{"formula": "KRbO2", "sg": "Imm2", "xc": "r2SCAN", "remark": "without LO-TO splitting", "highest-frequency Γ mode without LO–TO splitting [1/cm]": 837}
{"formula": "tetragonal Sc3Ru2Tl", "sg": "P4/mmm, No. 123", "xc": "PBEsol", "remark": "without LO-TO splitting", "highest-frequency Γ mode without LO–TO splitting [1/cm]": 310}
{"formula": "KNaS", "sg": "P4/nmm", "xc": "PBEsol", "remark": "without LO-TO splitting", "highest-frequency Γ mode without LO–TO splitting [1/cm]": 207}
{"formula": "tetragonal MgCd4S5", "sg": "I-4m2, No. 119", "xc": "PET-OMAD-S (machine-learned potential)", "remark": "without LO-TO splitting", "highest-frequency Γ mode without LO–TO splitting [1/cm]": 358}
{"formula": "monoclinic Al2S3", "sg": "C2/m, No. 12", "xc": "HSE06", "remark": "without LO-TO splitting", "highest-frequency Γ mode without LO–TO splitting [1/cm]": 487}
{"formula": "orthorhombic CoCuAl2", "sg": "Imm2, No. 44", "xc": "GAM", "remark": "doubtful: it relaxed to a cell whose proportions differ from the given one's by over 8%; without LO-TO splitting", "highest-frequency Γ mode without LO–TO splitting [1/cm]": 397}
{"formula": "orthorhombic WRuCoNi", "sg": "Pmmm, No. 47", "case": "+3% biaxial strain in the (001) plane", "xc": "PET-OMat-S (machine-learned potential)", "remark": "without LO-TO splitting", "highest-frequency Γ mode without LO–TO splitting [1/cm]": 239}
{"formula": "cubic LiAg2Si", "sg": "Fm-3m, No. 225", "xc": "r2SCAN", "remark": "without LO-TO splitting", "highest-frequency Γ mode without LO–TO splitting [1/cm]": 335}
{"formula": "SC16 GaAs", "xc": "BEEF-vdW", "remark": "without LO-TO splitting", "highest-frequency Γ mode without LO–TO splitting [1/cm]": 237, "experiment": "GaAs (F-43m): highest zone-centre phonon = 268.2 cm⁻¹ (far-infrared ellipsometry)"}
{"formula": "monoclinic AlSBr", "sg": "C2/m, No. 12", "xc": "rev-vdW-DF2", "remark": "without LO-TO splitting", "highest-frequency Γ mode without LO–TO splitting [1/cm]": 487}
{"formula": "tetragonal LaAg2HgSi", "sg": "I4mm, No. 107", "xc": "r2SCAN", "remark": "without LO-TO splitting", "highest-frequency Γ mode without LO–TO splitting [1/cm]": 280}
{"formula": "trigonal MgZn7S4Se4", "sg": "P3m1, No. 156", "xc": "PBEsol", "remark": "without LO-TO splitting", "highest-frequency Γ mode without LO–TO splitting [1/cm]": 385}